Q: What does PBEsol give for W3VC2Si2 [P3m1]?
A: The volume per atom is 12.3 A^3/atom.

Task: estimate the mBEEF result for Zr3Cu2 [I4/mmm].
Answer: volume per atom 18.3 A^3/atom

Task: estimate the PBEsol result for Co3RuPd4Si4 [I-42m].
Answer: volume per atom 12.9 A^3/atom

Task: estimate the r²SCAN+D3(BJ) result for Cu2Si [Immm].
Answer: volume per atom 11.7 A^3/atom

Task: estimate the PBEsol result for Zn2Si [Fm-3m].
Answer: volume per atom 16.4 A^3/atom

Q: What does r2SCAN give for Mn3HgTe4 [P1]?
A: The volume per atom is 32.4 A^3/atom.

Task: estimate the r²SCAN+D3(BJ) result for BiSb3S4Te2 [Cm].
Answer: volume per atom 27.5 A^3/atom

Q: What does rev-vdW-DF2 give for Pt4S3Se2Te3 [P3m1]?
A: The volume per atom is 22.0 A^3/atom.

Q: What does LDA give for HfSSe [P3m1] (external pressure of 4 GPa)?
A: The volume per atom is 20.3 A^3/atom.

Task: estimate the MACE-MPA-0 (machine-learned potential) result for In4Al3As2Sb5 [R3m].
Answer: volume per atom 31.4 A^3/atom

Task: estimate the optB88-vdW result for PdNi2AgSn2 [Cmmm].
Answer: volume per atom 18.9 A^3/atom

Q: What does BEEF-vdW give for TiPdAuIn [F-43m]?
A: The volume per atom is 17.9 A^3/atom.

Q: What does PET-OMat-S (machine-learned potential) give for AgCuTlInTe4 [I-4]?
A: The volume per atom is 33.7 A^3/atom.

Task: estimate the vdW-DF-C09 result for Re2CoSn3 [Cmmm].
Answer: volume per atom 19.3 A^3/atom

Task: estimate the LDA result for Mo2RuNi [P4/mmm].
Answer: volume per atom 13.3 A^3/atom

Task: estimate the EAM (force field) result for Fe2Pt3 [I4/mmm].
Answer: volume per atom 13.2 A^3/atom

Task: estimate the MS2 result for BaSrPdAg [F-43m].
Answer: volume per atom 29.2 A^3/atom

Q: What does r²SCAN+SOC give for BaSr3Zn2 [P4mm] (under uniaxial strain of -1% in the [001] direction)?
A: The volume per atom is 38.6 A^3/atom.

Q: What does r²SCAN+SOC give for LaNi3Cu2 [P6/mmm] (-1.2% biaxial strain in the (0001) plane)?
A: The volume per atom is 14.2 A^3/atom.

Q: What does r²SCAN+D3(BJ) give for SrO2 [Cmcm]?
A: The volume per atom is 17.1 A^3/atom.
In experiments on SrO2 (I4/mmm), the volume is 13.76 Å³/atom (diffraction).

Task: estimate the LDA result for calcium peroxide [Immm].
Answer: volume per atom 12.0 A^3/atom

Task: estimate the PBEsol result for ScIrGa2 [Cmcm] (external pressure of 3 GPa).
Answer: volume per atom 16.1 A^3/atom

Q: What does vdW-DF2 give for Na2YAsO4 [P2/m]?
A: The volume per atom is 13.8 A^3/atom.

Q: What does HSE06 give for Co2HfSi2 [I4/mmm] (+2% (110) biaxial strain)?
A: The volume per atom is 13.4 A^3/atom.